First-principles data

ferroelectric orthorhombic zirconia
functional: SevenNet-l3i5 (machine-learned potential)
volume: 11.8 Å³/atom
experiment: volume = 11.28 Å³/atom (diffraction)

VPtS$_2$Se$_2$, 2D form
functional: PBEsol
mean distance to the nearest neighbour: 2.410 Å
height between the outermost atoms: 3.033 Å
lattice constant a: 3.404 Å
lattice constant b: 6.037 Å
mean distance from the V site to its 6 nearest neighbours: 2.453 Å

Si2GeO6 in C222, +1.6% uniaxial strain along [100]
functional: PBE+D3
volume: 14.8 Å³/atom

MgGeSn$_2$N$_4$ in C2, strained +3% in shear between [001] and [010]
functional: HSE06@PBE
calculated band gap: 1.51 eV

Ag$_2$GaAl$_3$ in Pmmm, under 3 GPa pressure
functional: PBE
density of states within about 0.2 eV of the Fermi level: 0.385 states/eV per atom

In2Ga3AlN6 in P3m1
functional: PET-OMat-S (machine-learned potential)
volume: 10.6 Å³/atom

LiAuWCl$_6$ in R3
functional: r2SCAN
calculated band gap: 0.00 eV

L10 FeNi in P4/mmm, -1% isotropic strain within the (001) plane
functional: r2SCAN
density of states within about 0.2 eV of the Fermi level: 0.545 states/eV per atom
mean Fermi velocity: 5.581 10⁵ m/s
spin polarisation near the Fermi level: -49.47 %
largest spin moment on one atom: 2.815 μB
experiment: unstrained Fe0.5Ni0.5 (alloy, Fm-3m): ordered moment = 2.54 μB (single crystal, for Fe, 300 K, disordered, neutron scattering)

Fe2CoPd in P4/mmm
functional: LDA
volume: 11.6 Å³/atom

GeHfO$_4$ in Cmmm
functional: PBE
lattice constant a: 6.591 Å
lattice constant b: 6.719 Å
lattice constant c: 3.078 Å
density: 7.678 g/cm³
mean distance to the nearest neighbour: 1.961 Å
shortest distance from Hf to its first shell of neighbours: 2.066 Å

Mo$_5$B$_6$ in Cmmm
functional: PBE
density of states within about 0.4 eV of the Fermi level: 0.393 states/eV per atom

TiSiC2 in P3m1, P3m1 order with 38% unlike pairs
functional: HSEsol
calculated band gap: 1.76 eV

MgZnO$_2$ in C2/m
functional: GW (G0W0@PBE)
calculated band gap: 3.69 eV
experiment: MgZnO2 (alloy, P63mc): band gap = 4.5 eV (film)

Li$_2$TaNbO$_6$ in C2
functional: PBEsol
shortest distance from Ta to its first shell of neighbours: 1.958 Å
longest distance from Ta to its first shell of neighbours: 2.030 Å

SnSi$_5$C$_6$ in P3m1
functional: MACE-MPA-0 (machine-learned potential)
lowest optical phonon at the zone centre (negative if imaginary): 84.35 cm⁻¹

CaZn2Sb2 in P-3m1
functional: PBEsol
lattice constant a: 4.418 Å
lattice constant c: 7.341 Å
density: 5.545 g/cm³
mean distance to the nearest neighbour: 2.775 Å
experiment: a = 4.441, c = 7.464 Å (diffraction)

ReMoO6 in P4mm
functional: SevenNet-l3i5 (machine-learned potential)
remark: without LO-TO splitting
top optical phonon: 872 cm-1

Mg$_2$Cd$_2$S$_3$Se in Cmmm, ε$_{biax}$ = +2% in the (010) plane, all other strains zero
functional: HSE03
calculated smallest direct gap: 0.782 eV

Pb2SSe in P2/m, -1% biaxial strain in the (010) plane
functional: PET-MAD-S 1.6 (machine-learned potential)
volume: 27.8 Å³/atom

BaSrMo$_2$O$_6$ in P4/mmm, -3.6% isotropic strain within the (001) plane
functional: SCAN
calculated band gap: 0.00 eV

rutile vanadium dioxide
functional: revTPSS
density of states within about 0.2 eV of the Fermi level: 0.486 states/eV per atom
spin polarisation near the Fermi level: 99.88 %
largest spin moment on one atom: 1.072 μB

NaAgCuF$_4$ in Pc, strained +4.5% in shear between [010] and [001]
functional: PBEsol+U
remark: doubtful
hole mass (harmonic mean over directions): 5.629 m_e

Cr$_2$Tl in I4/mmm
functional: r2SCAN
calculated band gap: 0.00 eV

Lu6AuCd in Pm-3
functional: LAK
density of states within about 0.2 eV of the Fermi level: 0.944 states/eV per atom